Sn₂Mn₄CN (space group P-3m1, #164); PET-OMat-S (machine-learned potential); G_VRH 56.06 GPa; VRH Young's modulus 147.2 GPa; elastic tensor component C11 222.9 GPa; elastic tensor component C12 104.8 GPa; elastic tensor component C13 74.14 GPa; elastic tensor component C33 225.8 GPa
RuS₂ (space group Pnnm, #58); GW (G0W0 from PBE); calculated energy gap 0.68 eV [experiment: RuS2 (Pa-3): band gap 1.3 eV (indirect)]
rutile MoO₂, on the lattice of PtO2; DFT (PBEsol); DOS spin polarization near E_F 24.19 %; largest atomic spin magnetic moment 1.649 μB
MnCdSSe (space group Cm, #8), -1.5% biaxial strain in the (001) plane; DFT (PBEsol); largest atomic spin magnetic moment 4.082 μB; elastic strain energy 2.307 meV atom⁻¹; half-trace of the in-plane stress tensor (compression negative) -0.980 GPa
VRh3 (space group Pm-3m), +2.4% uniaxial strain along [001], other dimensions held; MACE-MPA-0 (machine-learned potential); elastic strain energy 9.936 meV atom⁻¹; axial stress under uniaxial loading (tensile positive) 9.318 GPa
Sb₂GaP₂As (space group P3m1, #156), on the lattice of In2GaP2As; DFT (PBEsol); D(E) averaged from about 0.2 eV below to about 0.2 eV above E_F 0.487 states/eV per atom
Cd₂K₅As₃ (space group I4/mmm, #139); r2SCAN meta-GGA; ρ 3.558 g/cc; mean nearest-neighbour (NN) spacing 3.171 Å; lattice parameter a 5.016 Å; c-axis lattice parameter 23.93 Å; K-site bond distance averaged over the first neighbor shell 3.488 Å
2H-SnS₂, +3% biaxial strain in the (0001) plane, other dimensions held; PBEsol+D3(BJ); frequency of the lowest Γ-point optical mode (negative values denote imaginary frequencies) 195.2 cm^-1
Al₄GeO₈ (space group C2/m, #12), on the lattice of Ga4GeO8; DFT (PBEsol); calculated lowest direct bandgap 3.095 eV
HfFeRbF₇ (space group Cmcm, #63); PBE+U; E_form -3.54 eV per atom
Sr₂MgTeO₆ (space group P4/mmm, #123); SevenNet-0 (machine-learned potential); E_form -2.14 eV per atom
B2 NbRu (space group Pm-3m, #221); DFT-LDA; D(E) averaged from about 0.2 eV below to about 0.2 eV above E_F 1.494 states/eV per atom; mean magnitude of the group velocity on the Fermi surface 3.527 10⁵ m/s
FeZn3C4 (space group Immm); SevenNet-0 (machine-learned potential) (remark: doubtful: it relaxed to a cell whose proportions differ from the given one's by over 8%); average volume per atom 10.0 Å^3/atom
Ga₂InSc₃N₆ (space group Cm, #8), +0.75% biaxial strain in the (001) plane; MACE-MPA-0 (machine-learned potential); average volume per atom 11.2 Å^3/atom
VF₂ (space group P4₂/mnm, #136), -0.5% biaxial strain in the (001) plane; DFT (PBE); average volume per atom 12.7 Å^3/atom [experiment: unstrained VF2 (P42/mnm): volume 12.44 Å³/atom (diffraction)]
MgCd₂F₆ (space group P-3m1, #164); LDA (VWN); CBM effective mass 0.44 m_0
Cs2TaNbO6 (space group Fm-3m); revTPSS; E_form -2.33 eV per atom
ZnMg₂CdTe₄ (space group Cm, #8); r2SCAN meta-GGA; calculated energy gap 1.93 eV
Ta (space group Im-3m, #229); DFT (PBE); bulk modulus K 197 GPa [experiment: bulk modulus 200 GPa (300 K)]
InSe, 2D sheet; r2SCAN meta-GGA; ionization potential 5.66 eV
MgTiO3 (space group Imma); CHGNet 0.3.0 (machine-learned potential); bulk modulus K 183 GPa [experiment: MgTiO3 (R-3): bulk modulus 161 GPa (single crystal, high-pressure single-crystal X-ray diffraction)]
NbZr₃C₄ (space group R-3m, #166); DFT (PBEsol); average volume per atom 12.3 Å^3/atom
SbB₂N₃ (space group Cmcm, #63), on the lattice of AlB2N3; rev-vdW-DF2; D(E) averaged from about 0.4 eV below to about 0.4 eV above E_F 0.160 states/eV per atom
Al2S3 (space group P-3m1); PBE+D3(BJ); ρ 2.748 g/cc; mean nearest-neighbour (NN) spacing 2.356 Å; lattice parameter a 3.461 Å; c-axis lattice parameter 8.747 Å; S-site bond distance averaged over the first neighbor shell 2.449 Å [experiment: Al2S3 (hexagonal, P63mc): density 2.37 g/cm³]
Ta₂BaLi₂O₇ (space group I4/mmm, #139), +1.5% uniaxial strain along [110]; PBE0@PBE; calculated energy gap 4.67 eV
GaInPAs (space group R3m, #160), -2% biaxial strain in the (0001) plane; DFT (PBE) (remark: doubtful: the gap is so narrow that the bands may be inverted); CBM effective mass 0.02 m_0
TiSiO₄ (space group P6₃, #173), on the lattice of GeSiO4; r2SCANh; calculated lowest direct bandgap 5.742 eV
rock-salt MgS (space group Fm-3m), +2% biaxial strain in the (001) plane, other dimensions held; WC; CBM effective mass 0.35 m_0
Zr₂SiAs (space group Pmn2₁, #31); PBE+rVV10L; D(E) averaged from about 0.2 eV below to about 0.2 eV above E_F 0.457 states/eV per atom
4H-SiC (space group P6₃mc, #186), +0.5% biaxial strain in the (0001) plane; HSE06@PBE; calculated lowest direct bandgap 4.435 eV [experiment: unstrained SiC (3C, F-43m): smallest direct gap 6.0 eV (298 K)]
In (space group R-3m, #166); DFT (PBEsol) (remark: doubtful); D(E) averaged from about 0.4 eV below to about 0.4 eV above E_F 0.415 states/eV per atom
Pb2HfTiO6 (space group Fm-3m); DFT (PBEsol); directionally averaged hole effective mass (harmonic mean) 0.433 m_0; G_VRH 75.38 GPa; VRH Young's modulus 199.2 GPa; elastic tensor component C11 333.2 GPa; elastic tensor component C12 112.0 GPa